DFT results

rhombohedral LuMnNi4In2 (R-3m, rhombohedral), +1.6% (0001) biaxial strain by PBE => computed energy band gap 0.00 eV
alpha-cristobalite SiO2 (P41212), +2% uniaxial strain along [110], other dimensions held by PBEsol => mean nearest-neighbour (NN) spacing 1.620 angstrom, minimum first-shell distance around Si 1.620 angstrom, longest Si–X distance (X = first-shell neighbor) 1.620 angstrom
orthorhombic ordered SnS0.5Se0.5 (Amm2, orthorhombic), (001) biaxial strain, ε∥ = -3%, ε⊥ = 0 by LDA => E_strain 21.15 meV atom⁻¹, half-trace of the in-plane stress tensor (compression negative) -4.974 GPa
monoclinic ordered Cd0.25Zn0.75O (Cm, monoclinic), at p = 8 GPa by PBE => electron effective mass 0.09 mₑ
monoclinic HfNbSi2O8 (P2, monoclinic) by PET-OMAD-S (machine-learned potential) => atomic volume 10.7 Å³ per atom
trigonal titanium dioxide (P3121, trigonal) by HSEsol => computed energy band gap 4.96 eV [experiment: TiO2 (phase not stated): band gap 3.05 eV (at T above 800 K)]
orthorhombic Ag3Zn3Ga2 (Pmm2, orthorhombic) by r2SCAN => atomic volume 16.0 Å³ per atom
tetragonal NiCo2CuAl2 (P-4m2, tetragonal) by PET-OMat-S (machine-learned potential) => atomic volume 14.3 Å³ per atom
trigonal Pt3SSe3Te2 (P3m1, trigonal) by PBE+D3(BJ) => atomic volume 20.8 Å³ per atom
orthorhombic ordered Hf1.5Zr0.5N (Amm2, orthorhombic), at p = 5 GPa by AM05 => average DOS within approximately ±0.2 eV of the Fermi level 0.429 states/eV per atom
B4 zinc oxide, [11-20] axis strained uniaxially by +0.75% by PET-OMat-S+D3(BJ) (machine-learned potential) => E_strain 0.261 meV atom⁻¹, σ_uniaxial (tensile > 0) 0.884 GPa
rhombohedral LiICl2 (R-3m, rhombohedral) by LDA => ΔHf -0.98 eV/atom
hexagonal NaLiS (P63/mmc, hexagonal) by PBE => ΔHf -1.17 eV/atom
orthorhombic ordered Sn0.5Si0.5O2 (Cmmm, orthorhombic), -0.75% (001) biaxial strain by PBE => atomic volume 10.1 Å³ per atom
orthorhombic Cu3Pt (Imm2, orthorhombic) by PBE => computed energy band gap 0.00 eV [experiment: Cu3Pt (disordered fcc (A1), Fm-3m): band gap 0 eV (metallic, no gap)]
monoclinic KCr3O8 (C2/m, monoclinic) by PBE => largest local spin magnetic moment μ_spin 2.662 μ_B
rhombohedral RuCo2NiSi8 (R3m, rhombohedral), [11-20] axis strained uniaxially by -1.5% by r2SCAN => average DOS within approximately ±0.4 eV of the Fermi level 0.286 states/eV per atom, E_strain 1.475 meV atom⁻¹, σ_uniaxial (tensile > 0) -2.309 GPa
A15 V3Ga (Pm-3n), at 16 GPa by MACE-MPA-0 (machine-learned potential) => atomic volume 12.3 Å³ per atom
tetragonal BaSrZr2O6 (P4/mmm, tetragonal), at p = 12 GPa by HSE06@PBE => computed lowest direct band-gap energy E_dir 5.483 eV
orthorhombic Ba2ZrTiO6 (Amm2, orthorhombic) by PBEsol => electron effective mass 0.66 mₑ
LaZn3Si2 (P6/mmm), started as P6/mmm by PBEsol => ΔHf -0.22 eV/atom
tetragonal ordered In0.5Al0.5P (P-4m2, tetragonal) by B3PW91 => computed lowest direct band-gap energy E_dir 2.945 eV [experiment: In0.5Al0.5P (alloy, F-43m): smallest direct gap 2.69 eV (film, 5 K)]
orthorhombic Hf3SnO8 (Amm2, orthorhombic) by PBEsol => electron effective mass 0.52 mₑ
tetragonal Pb2CaTa3O9 (P4/mmm, tetragonal) by PBEsol => atomic volume 13.0 Å³ per atom
rhombohedral LaAl2GaO6 (R3, rhombohedral) by PBEsol => atomic volume 10.4 Å³ per atom
hexagonal Sc2GaN3 (P-6m2, hexagonal), ordered, space group P3m1, 33% unlike pairs by PBEsol => ΔE relative to the P3m1 ordered structure (17% unlike pairs) -6.892 meV atom⁻¹
trigonal CdMgSSe (P3m1, trigonal), -0.75% (0001) biaxial strain by HSE06@PBE => computed lowest direct band-gap energy E_dir 2.531 eV
hexagonal gallium nitride (P63/mmc, hexagonal) by LDA => direction-averaged hole mass mh (harmonic mean) 1.548 mₑ [experiment: GaN (P63mc): hole mass 0.6 m_e (density-of-states)]
trigonal NbWSe3Te (P3m1, trigonal), [1-100] axis strained uniaxially by +1% by rev-vdW-DF2 => average DOS within approximately ±0.2 eV of the Fermi level 0.540 states/eV per atom, E_strain 0.866 meV atom⁻¹, σ_uniaxial (tensile > 0) 1.374 GPa
Fe2STe, sheet, +4.8% uniaxial strain in its plane, at right angles to a shortest lattice vector, other dimensions held by MS2 (remark: doubtful) => computed energy band gap 0.00 eV
monoclinic Ge4SSeTe2 (P2/m, monoclinic) by PBE => ΔHf -0.12 eV/atom
Mo4S5Se3 (P3m1) by PET-MAD-S 1.6 (machine-learned potential) (remark: doubtful: it includes the strain energy of another functional's geometry) => ΔHf -0.88 eV/atom